First-principles data

r²SCAN run on Cu2CdHfSe2Te2 (space group #42), (001) biaxial strain, ε = -0.5% (remark: without LO-TO splitting) finished: top optical phonon = 228 cm⁻¹
Stillinger-Weber (force field) run on Cd2Zn5S5Te2 (space group #160) (remark: without LO-TO splitting) finished: top optical phonon = 443 cm⁻¹
r²SCAN run on ordered CdS0.4Se0.6 (space group #160), (0001) biaxial strain, ε = -1% (remark: without LO-TO splitting) finished: top optical phonon = 292 cm⁻¹
GGA-PBEsol run on Si (space group #206), at 8 GPa (remark: without LO-TO splitting) finished: top optical phonon = 526 cm⁻¹ [lab value: Si (diamond cubic, Fd-3m) at ambient pressure: highest zone-centre phonon 520 cm⁻¹ (single crystal, micro-Raman)]
r²SCAN run on Ca-Ni-Ag-Zn compound CaNi2AgZn2 (space group #164), in the CaAu2AgZn2 lattice (remark: without LO-TO splitting) finished: top optical phonon = 192 cm⁻¹
GGA-PBEsol run on Ca-Rh-Pd compound Ca2Rh3Pd (space group #166), in the Ca2Rh3Ni lattice (remark: without LO-TO splitting) finished: top optical phonon = 312 cm⁻¹
GGA-PBEsol run on Au4CuGa (space group Cmmm) (remark: without LO-TO splitting) finished: top optical phonon = 182 cm⁻¹
MACE-MPA-0 (machine-learned potential) run on Y2Ti3MnAl4C2 (space group #69) (remark: not the ground state; without LO-TO splitting) finished: top optical phonon = 639 cm⁻¹
GGA-PBEsol run on W-Cr compound W3Cr5 (space group #123) (remark: without LO-TO splitting) finished: top optical phonon = 327 cm⁻¹
r²SCAN run on RuGe2 (space group Pnnm) (remark: without LO-TO splitting) finished: top optical phonon = 276 cm⁻¹
GGA-PBEsol run on ScAlN2 (space group Pmmn) (remark: without LO-TO splitting) finished: top optical phonon = 683 cm⁻¹
BEEF-vdW run on tin titanium telluride Sn2TiTe6 (space group #164) (remark: without LO-TO splitting) finished: top optical phonon = 211 cm⁻¹
rVV10 run on CdPbSeTe (space group P3m1), at 3 GPa (remark: without LO-TO splitting) finished: top optical phonon = 169 cm⁻¹
SevenNet-l3i5 (machine-learned potential) run on Hg3S2Se (space group #36) (remark: without LO-TO splitting) finished: top optical phonon = 257 cm⁻¹
LC-ωPBE run on rubidium potassium rhenium oxide RbK2ReO4 (space group #82), (001) biaxial strain, ε = -1.6% (remark: without LO-TO splitting) finished: top optical phonon = 917 cm⁻¹
MACE-MPA-0 (machine-learned potential) run on potassium gold cadmium sulfide KAuCdS2 (space group #13) (remark: doubtful: it relaxed to a cell whose proportions differ from the given one's by over 8%; without LO-TO splitting) finished: top optical phonon = 322 cm⁻¹
PET-OMat-S (machine-learned potential) run on thorium thallium indium fluoride ThTlInF6 (space group #174), (0001) biaxial strain, ε = +3% (remark: without LO-TO splitting) finished: top optical phonon = 412 cm⁻¹
LDA run on potassium tin hydride KSnH (space group #40), (001) biaxial strain, ε = -3% (remark: doubtful: it relaxed to a cell whose proportions differ from the given one's by over 8%; without LO-TO splitting) finished: top optical phonon = 1512 cm⁻¹
r²SCAN run on lead titanium oxide PbTi2O5 (space group #5) (remark: without LO-TO splitting) finished: top optical phonon = 815 cm⁻¹
GGA-PBEsol run on AlBNP (space group Pmm2), -3% biaxial strain in the (010) plane, other dimensions held (remark: without LO-TO splitting) finished: top optical phonon = 864 cm⁻¹
GGA-PBEsol run on Co-Rh-Ir compound CoRh2Ir (space group #119) (remark: without LO-TO splitting) finished: top optical phonon = 244 cm⁻¹
HSE03 run on Ni2In-type MnCoGe (remark: without LO-TO splitting) finished: top optical phonon = 267 cm⁻¹
BEEF-vdW run on TaWCSe2 (space group P3m1) (remark: without LO-TO splitting) finished: top optical phonon = 620 cm⁻¹
GGA-PBEsol run on wurtzite-stannite MgCu2SiSe4, +2.4% [010] uniaxial strain, lateral dimensions fixed (remark: without LO-TO splitting) finished: top optical phonon = 397 cm⁻¹